According to PET-OMAD-S (machine-learned potential), Ga5Al2As4P3 (R3m) has a mean atomic volume of 21.6 Å3/atom. At the DFT-PBEsol level, V4Pd (Fmmm) (at 12 GPa) shows a mean atomic volume of 12.6 Å3/atom. According to PET-OMat-S (machine-learned potential), Ti2Nb2NiAl7 (Imm2) has a mean atomic volume of 15.6 Å3/atom. As measured, C5H12O4 (I-4) at ambient pressure has a volume of 7.49 Å³/atom (15 K, diffraction). According to SevenNet-l3i5+D3(BJ) (machine-learned potential), C5H12O4 (I-4) (at 6 GPa) has a mean atomic volume of 6.2 Å3/atom. At the MACE-MPA-0 (machine-learned potential) level, FeCo3Pd (P-1) (+1.5% uniaxial strain along [010]) shows a mean atomic volume of 12.3 Å3/atom. According to DFT-PBEsol, ErNiO2 (R-3m) (remark: not the ground state) has a mean atomic volume of 14.6 Å3/atom. When C18H10F3NO6S4 (P-1) is measured, the volume is 11.74 Å³/atom (300 K, diffraction). At the rVV10 level, C18H10F3NO6S4 (P-1) shows a mean atomic volume of 11.4 Å3/atom. When C6H3I2NO3 (P-1) is measured, the volume is 14.42 Å³/atom (120 K, diffraction). According to HSE06+D3, C6H3I2NO3 (P-1) has a mean atomic volume of 15.1 Å3/atom. At the DFT-r2SCAN level, tetragonal scheelite lutetium niobate shows a mean atomic volume of 11.9 Å3/atom. According to DFT-r2SCAN, AgCu2O4 (Imma) (-0.5% biaxial strain in the (010) plane) has a mean atomic volume of 12.6 Å3/atom. According to PET-OMat-S (machine-learned potential), Ag2HfSe3 (C2/m) (at 1 GPa) has a mean atomic volume of 23.8 Å3/atom. As measured, CO2 (Pa-3) at ambient pressure has a volume of 14.82 Å³/atom (150 K, diffraction). According to HSE06+D3, carbon dioxide (Pbcn) (at 1 GPa) has a mean atomic volume of 14.1 Å3/atom. According to rev-vdW-DF2, HgSnGaF6 (P3) has a mean atomic volume of 14.6 Å3/atom. At the MACE-MPA-0 (machine-learned potential) level, Ru2IrO6 (P-3m1) (-0.8% biaxial strain in the (0001) plane) shows a mean atomic volume of 9.7 Å3/atom. At the DFT-r2SCAN level, VGeO4 (I41md) shows a mean atomic volume of 9.5 Å3/atom. According to DFT-r2SCAN, Mn2Hf3Si4 (C2/m) has a mean atomic volume of 15.1 Å3/atom.